First-principles data

We ran PBEsol on AgAu (P4/mmm) (1 + 1 superlattice) (remark: doubtful: the k-mesh, or the interpolation on it, may be too coarse) and found that its electronic DOS in a window of about ±0.4 eV centered on the Fermi energy is 0.266 states/eV per atom.

When WSiC2 (P63mc) is calculated with SCAN, the electronic DOS in a window of about ±0.4 eV centered on the Fermi energy is 0.417 states/eV per atom.

When ZnCoOTe (P3m1) is calculated with PBEsol, the electronic DOS in a window of about ±0.4 eV centered on the Fermi energy is 0.741 states/eV per atom, the spin polarisation near the Fermi level is -76.55 % and the highest spin magnetic moment among all atomic sites is 2.160 Bohr magnetons.

We ran r²SCAN on ordered Hf0.5Zr0.5SeTe (Pm) and found that its electronic DOS in a window of about ±0.4 eV centered on the Fermi energy is 0.177 states/eV per atom.

When Nb6InPt (Pm-3) (1 + 1 superlattice) is calculated with rSCAN, the electronic DOS in a window of about ±0.4 eV centered on the Fermi energy is 1.107 states/eV per atom.

When InGaPBi (P3m1) is calculated with PBEsol, the electronic DOS in a window of about ±0.4 eV centered on the Fermi energy is 0.316 states/eV per atom.

When ordered NiSi0.25Ge0.75 (Pm) is calculated with LDA, the electronic DOS in a window of about ±0.4 eV centered on the Fermi energy is 0.329 states/eV per atom.

When copper is calculated with PBE, the electronic DOS in a window of about ±0.4 eV centered on the Fermi energy is 0.303 states/eV per atom, the isotropically averaged Drude plasma energy is 8.926 eV and the mean ρ_0 × λ over crystal directions is 6.776 10⁻¹⁶ Ω m². When Cu (Fm-3m) is measured, the plasma energy is 9.04 eV (unscreened Drude value).

When Hf2TiCrN4 (P-3m1) (1 + 1 superlattice) is calculated with LDA, the electronic DOS in a window of about ±0.4 eV centered on the Fermi energy is 0.451 states/eV per atom, the spin polarisation near the Fermi level is 15.21 % and the highest spin magnetic moment among all atomic sites is 2.064 Bohr magnetons.

When Nb3CN2 (P-6m2) is calculated with PBE, the electronic DOS in a window of about ±0.4 eV centered on the Fermi energy is 0.381 states/eV per atom.

When InMnNi2 (Fm-3m) is calculated with revPBE, the electronic DOS in a window of about ±0.4 eV centered on the Fermi energy is 0.665 states/eV per atom, the spin polarisation near the Fermi level is -31.55 % and the highest spin magnetic moment among all atomic sites is 3.412 Bohr magnetons. In experiments on it, the ordered moment is 3.7 μB (for Mn, 15 K, XMCD).

When V6NiSi (P-4m2) (2 + 2 superlattice) is calculated with PBE, the electronic DOS in a window of about ±0.4 eV centered on the Fermi energy is 1.190 states/eV per atom.

When VHfO4 (P-421m) (2 + 2 superlattice) is calculated with PBEsol, the electronic DOS in a window of about ±0.4 eV centered on the Fermi energy is 0.351 states/eV per atom, the spin polarisation near the Fermi level is 96.08 % and the highest spin magnetic moment among all atomic sites is 1.001 Bohr magnetons.

When MoNbS4 (P-6m2) is calculated with PBE+D3(BJ) (remark: doubtful), the electronic DOS in a window of about ±0.4 eV centered on the Fermi energy is 0.360 states/eV per atom.

When ordered Ta0.5Nb0.5Ga3 (Cmmm) (1 + 1 superlattice) is calculated with PBEsol, the electronic DOS in a window of about ±0.4 eV centered on the Fermi energy is 0.232 states/eV per atom.

When PdCu (P4/nmm) (2 + 2 superlattice) is calculated with PBE, the electronic DOS in a window of about ±0.4 eV centered on the Fermi energy is 0.632 states/eV per atom, the isotropically averaged Drude plasma energy is 6.339 eV, the ω_p (basal plane) is 6.620 eV, the c-axis Drude plasma frequency is 5.734 eV, the mean ρ_0 × λ over crystal directions is 8.610 10⁻¹⁶ Ω m² and the in-plane ρ_0 × λ (⊥ c) is 7.568 10⁻¹⁶ Ω m².

We ran PBEsol on NiPtSi (F-43m) and found that its electronic DOS in a window of about ±0.4 eV centered on the Fermi energy is 0.464 states/eV per atom.

When NbZrCN (P4mm) (4 + 4 superlattice) is calculated with PBE, the electronic DOS in a window of about ±0.4 eV centered on the Fermi energy is 0.382 states/eV per atom.

We ran r²SCAN on TiVNbHfSi8 (Cm) (1 + 1 superlattice) and found that its electronic DOS in a window of about ±0.4 eV centered on the Fermi energy is 0.414 states/eV per atom.

When Be8Cu2MgCd (P-4m2) (1 + 1 superlattice) is calculated with PBE (remark: doubtful), the electronic DOS in a window of about ±0.4 eV centered on the Fermi energy is 0.190 states/eV per atom.

When PtPdGeSi (P21) (2 + 2 superlattice) is calculated with WC, the electronic DOS in a window of about ±0.4 eV centered on the Fermi energy is 0.287 states/eV per atom.

When ordered WGe0.25Si1.75 (Imm2) is calculated with PBEsol, the electronic DOS in a window of about ±0.4 eV centered on the Fermi energy is 0.143 states/eV per atom.

We ran PBEsol on WTaSiGe (Pmm2) (1 + 1 superlattice) and found that its electronic DOS in a window of about ±0.4 eV centered on the Fermi energy is 0.490 states/eV per atom.

We ran PBEsol on BiSrBa3Sb (Imm2) (1 + 1 superlattice) and found that its electronic DOS in a window of about ±0.4 eV centered on the Fermi energy is 0.531 states/eV per atom.

When lanthanum digermanide (P6/mmm) is calculated with PBE+D3(BJ), the electronic DOS in a window of about ±0.4 eV centered on the Fermi energy is 0.602 states/eV per atom.

We ran LDA (VWN) on PdIr (P4/mmm) (1 + 1 superlattice) and found that its electronic DOS in a window of about ±0.4 eV centered on the Fermi energy is 1.291 states/eV per atom, its isotropically averaged Drude plasma energy is 7.716 eV, its ω_p (basal plane) is 7.786 eV, its c-axis Drude plasma frequency is 7.573 eV, its mean ρ_0 × λ over crystal directions is 4.803 10⁻¹⁶ Ω m² and its in-plane ρ_0 × λ (⊥ c) is 4.882 10⁻¹⁶ Ω m².

When ordered PtSe0.5S0.5Te (P3m1) (1 + 1 superlattice) is calculated with PBE+D3(BJ), the electronic DOS in a window of about ±0.4 eV centered on the Fermi energy is 0.297 states/eV per atom.

When SnInAg2 (P2/m) (3 + 3 superlattice) is calculated with PBE, the electronic DOS in a window of about ±0.4 eV centered on the Fermi energy is 0.314 states/eV per atom.

We ran PBEsol on ordered TiTa0.5Nb0.5Ru2 (P4/mmm) (1 + 1 superlattice) and found that its electronic DOS in a window of about ±0.4 eV centered on the Fermi energy is 0.712 states/eV per atom.

When ZnAgCo2 (C2/m) is calculated with LDA, the electronic DOS in a window of about ±0.4 eV centered on the Fermi energy is 1.129 states/eV per atom, the spin polarisation near the Fermi level is -54.94 % and the highest spin magnetic moment among all atomic sites is 1.306 Bohr magnetons.

When alpha-titanium (P63/mmc) is calculated with r²SCAN, the electronic DOS in a window of about ±0.4 eV centered on the Fermi energy is 1.064 states/eV per atom.

We ran SCAN on Nb6IrAu (Pm-3) (1 + 1 superlattice) and found that its electronic DOS in a window of about ±0.4 eV centered on the Fermi energy is 0.841 states/eV per atom.